Q: What does SCAN give for SnPbSSe (R3m)?
A: The atomic volume is 27 A^3/atom.

Q: What does PBEsol give for AlBAs$_2$ (R3m, No. 160)?
A: The atomic volume is 18 A^3/atom.

Q: What does GW (G₀W₀@LDA) give for RbAu3O2 (P-3m1) (remark: doubtful: the step to a band edge, which was taken from another method's bands, may not hold here)?
A: The calculated lowest direct band-gap energy E$_{dir}$ is 3.161 eV.

Task: estimate the LDA result for FeCo$_3$Si$_4$ (R3, No. 146).
Answer: average DOS within approximately ±0.2 eV of the Fermi level 0.741 states/eV per atom, spin polarisation near the Fermi level -14.08 % and highest spin magnetic moment among all atomic sites 0.145 μ_B

Q: What does r2SCAN give for antifluorite Mg2Ge (Fm-3m)?
A: The heat of formation is -0.4 eV per atom.
Measurements on Mg2Ge (Fm-3m) find a formation enthalpy of -120 kJ/mol (most negative of the published measurements).

Task: estimate the PBE result for VPtS$_4$ (P2/m, No. 10) (external pressure of 6 GPa).
Answer: average DOS within approximately ±0.2 eV of the Fermi level 0.434 states/eV per atom, spin polarisation near the Fermi level 69.12 % and highest spin magnetic moment among all atomic sites 1.120 μ_B

Task: estimate the PBE result for PdFe$_5$ (P-6m2, No. 187) (remark: doubtful).
Answer: average DOS within approximately ±0.2 eV of the Fermi level 1.379 states/eV per atom, spin polarisation near the Fermi level 14.40 % and highest spin magnetic moment among all atomic sites 2.257 μ_B

Task: estimate the LDA result for Sc$_2$Ge$_2$S$_5$ (P-3m1, No. 164).
Answer: hole effective mass m$_h$* harmonically averaged over directions 0.536 m_0

Task: estimate the non-SCC DFTB (tight binding) result for SiC (P-6m2).
Answer: ΔE relative to R3m 1314 meV/atom

Q: What does PBE give for fluorite CdF$_2$ (Fm-3m, No. 225) (biaxial ε$_∥$ = +1%, (111) plane)?
A: The calculated bandgap is 2.8 eV.
In experiments on unstrained CdF2 (Fm-3m), the band gap is 7.8 eV (an indirect gap, at an unstated temperature).

Q: What does PBE give for In$_2$GaP$_2$As (Imm2, No. 44)?
A: The calculated lowest direct band-gap energy E$_{dir}$ is 0.418 eV.

Task: estimate the LDA result for Ge2Al2Te5 (P-3m1) (+2.4% biaxial strain in the (0001) plane, other dimensions held) (remark: doubtful).
Answer: average DOS within approximately ±0.2 eV of the Fermi level 0.130 states/eV per atom

Q: What does PBE+U give for Ni2AsO5 (I41/amd)?
A: The atomic volume is 12 A^3/atom.

Task: estimate the rVV10 result for PdSeS (Pca21) (+1.5% biaxial strain in the (001) plane).
Answer: strain energy per atom 3.441 meV/atom and avg. in-plane stress (+ = tension) 1.676 GPa

Q: What does PBE give for Fe2Co21B6 (Fm-3m)?
A: The atomic volume is 10 A^3/atom.

Task: estimate the GW (G₀W₀@PBEsol) result for ScGe$_2$SbSe$_5$ (P3m1, No. 156).
Answer: calculated bandgap 0.9 eV